At the DFT-PBEsol level, BaNaMg2In2 [P-3m1] shows a volume of 29.6 Å³ per atom.

At the SCAN level, Ba2NbO6Tl [Fm-3m, no. 225] shows a volume of 14.9 Å³ per atom.

At the DFT-r2SCAN level, Cu2K2S4Th [C2/m, no. 12] (at a pressure of 4.5 GPa) shows a volume of 21.2 Å³ per atom.

At the DFT-PBEsol level, CuMg4Rh3 [R-3m, no. 166] shows a volume of 14.6 Å³ per atom.

According to DFT-r2SCAN, GeO2 [C2/m, no. 12] has a volume of 9.8 Å³ per atom. As measured, GeO2 (P42/mnm) has a volume of 9.20 Å³/atom (diffraction).

At the DFT-r2SCAN level, cubic Cl2Sr (+1.2% biaxial strain parallel to (111)) shows a volume of 28.8 Å³ per atom. As measured, unstrained Cl2Sr (Fm-3m) has a volume of 28.23 Å³/atom (diffraction).

At the DFT-PBEsol level, AgIn2 [P4/mmm, no. 123] shows a volume of 22.3 Å³ per atom. In the lab, AgIn2 (I4/mcm) shows a volume of 22.17 Å³/atom (diffraction).

According to HSE06+D3, SSeSi [Ima2, no. 46] (at a pressure of 4 GPa) has a volume of 22.5 Å³ per atom.

At the r²SCAN+SOC level, AuMg3Pt2 [P4/mmm, no. 123] (at a pressure of 3 GPa) shows a volume of 15.7 Å³ per atom.

According to DFT-PBEsol, wurtz-stannite Cu2S4SiZn has a volume of 17.5 Å³ per atom. When it is measured, the volume is 18.26 Å³/atom (296 K, diffraction).

At the DFT-r2SCAN level, BrCl4INa2S [I4, no. 79] shows a volume of 29.4 Å³ per atom.

At the DFT (LDA) level, Br2Cl2Pt [P2/m, no. 10] shows a volume of 22.3 Å³ per atom.

According to optPBE-vdW, Co4Ir3Ni [C222, no. 21] has a volume of 12.4 Å³ per atom.

According to DFT-r2SCAN, Cu3Pt [Pm-3m, no. 221] (-1.2% biaxial strain parallel to (001)) has a volume of 12.4 Å³ per atom.

According to rev-vdW-DF2, S2Se [C2, no. 5] (remark: doubtful: it relaxed to a cell whose proportions differ from the given one's by over 8%) has a volume of 23.9 Å³ per atom.

According to MACE-MPA-0 (machine-learned potential), AgGaPdPt [I4/mmm, no. 139] (+2% biaxial strain parallel to (001)) has a volume of 16.0 Å³ per atom.